{"formula": "La₂CoAuC", "sg": "P4/mmm, #123", "xc": "r2SCAN", "C33 [GPa]": 278.4, "C44 [GPa]": 22.49, "ν (Hill average)": 0.323, "polycrystalline longitudinal elastic wave velocity vl [km/s]": 4.227, "vt (polycrystal) [km/s]": 2.162, "ΘD (elastic) [K]": 261.6}
{"formula": "PdPtGe", "sg": "P6₃mc, #186", "xc": "PBEsol", "C33 [GPa]": 166.0, "C44 [GPa]": 71.26, "ν (Hill average)": 0.356, "polycrystalline longitudinal elastic wave velocity vl [km/s]": 4.309, "vt (polycrystal) [km/s]": 2.039, "ΘD (elastic) [K]": 273.1}
{"formula": "Sr₂TiPd₃As₄", "sg": "P4̄m2, #115", "xc": "PBEsol", "C33 [GPa]": 135.5, "C44 [GPa]": 34.18, "ν (Hill average)": 0.351}
{"formula": "NiAgCu2", "sg": "R3m", "xc": "PBEsol", "C33 [GPa]": 262.8, "C44 [GPa]": 42.26, "ν (Hill average)": 0.356, "polycrystalline longitudinal elastic wave velocity vl [km/s]": 4.879, "vt (polycrystal) [km/s]": 2.305, "ΘD (elastic) [K]": 332.5}
{"formula": "Ti3W3Al2C4", "sg": "P3m1", "xc": "PBEsol", "C33 [GPa]": 359.3, "C44 [GPa]": 148.3, "ν (Hill average)": 0.234}
{"formula": "NbAuAl", "sg": "P6₃/mmc, #194", "xc": "PBEsol", "C33 [GPa]": 239.5, "C44 [GPa]": 82.63, "ν (Hill average)": 0.303, "polycrystalline longitudinal elastic wave velocity vl [km/s]": 5.088, "vt (polycrystal) [km/s]": 2.702, "ΘD (elastic) [K]": 353.9}
{"formula": "Ti₂SiAsTe₂", "sg": "P4̄m2, #115", "xc": "LDA", "C33 [GPa]": 47.90, "C44 [GPa]": 22.35, "ν (Hill average)": 0.229}
{"formula": "CaInGe", "sg": "P6₃/mmc, #194", "xc": "HSE06", "C33 [GPa]": 49.99, "C44 [GPa]": 35.09, "ν (Hill average)": 0.252}
{"formula": "YNiAl4Ge2", "sg": "R-3m", "xc": "PBEsol", "C33 [GPa]": 164.9, "C44 [GPa]": 61.43, "ν (Hill average)": 0.237, "polycrystalline longitudinal elastic wave velocity vl [km/s]": 6.135, "vt (polycrystal) [km/s]": 3.602, "ΘD (elastic) [K]": 452.0}
{"formula": "ZrTa₂SiC₄", "sg": "P3m1, #156", "xc": "PBEsol", "C33 [GPa]": 249.7, "C44 [GPa]": 41.68, "ν (Hill average)": 0.363, "polycrystalline longitudinal elastic wave velocity vl [km/s]": 5.701, "vt (polycrystal) [km/s]": 2.644, "ΘD (elastic) [K]": 372.9}
{"formula": "TiNbCN", "sg": "I4₁md, #109", "xc": "PBEsol", "C33 [GPa]": 616.3, "C44 [GPa]": 168.0, "ν (Hill average)": 0.224, "polycrystalline longitudinal elastic wave velocity vl [km/s]": 9.201, "vt (polycrystal) [km/s]": 5.486, "ΘD (elastic) [K]": 833.1, "experiment": "TiNbCN (alloy, Fm-3m): Poisson's ratio 0.22 (sound velocity)"}
{"formula": "Ti₂WSi₂", "sg": "P4/mbm, #127", "xc": "PBEsol", "C33 [GPa]": 252.1, "C44 [GPa]": 145.2, "ν (Hill average)": 0.231, "polycrystalline longitudinal elastic wave velocity vl [km/s]": 6.835, "vt (polycrystal) [km/s]": 4.040, "ΘD (elastic) [K]": 547.5}
{"formula": "Sc₄InGaN₂", "sg": "P6̄m2, #187", "xc": "PBEsol", "C33 [GPa]": 218.2, "C44 [GPa]": 70.13, "ν (Hill average)": 0.223, "polycrystalline longitudinal elastic wave velocity vl [km/s]": 6.501, "vt (polycrystal) [km/s]": 3.884, "ΘD (elastic) [K]": 507.2}
{"formula": "Zr₃MoAl₂N₂", "sg": "P3m1, #156", "xc": "PBEsol", "C33 [GPa]": 274.7, "C44 [GPa]": 123.0, "ν (Hill average)": 0.233, "polycrystalline longitudinal elastic wave velocity vl [km/s]": 6.950, "vt (polycrystal) [km/s]": 4.099, "ΘD (elastic) [K]": 545.4}
{"formula": "CaPd₄In₂Sn", "sg": "R3̄m, #166", "xc": "PBEsol", "C33 [GPa]": 154.9, "C44 [GPa]": 22.03, "ν (Hill average)": 0.373}
{"formula": "Nb3Ru3GeSi2", "sg": "P-62m", "xc": "PBEsol", "C33 [GPa]": 330.1, "C44 [GPa]": 110.3, "maximum zone-centre vibrational frequency of the computational cell [1/cm]": 401.6, "ν (Hill average)": 0.314, "polycrystalline longitudinal elastic wave velocity vl [km/s]": 6.546, "vt (polycrystal) [km/s]": 3.411}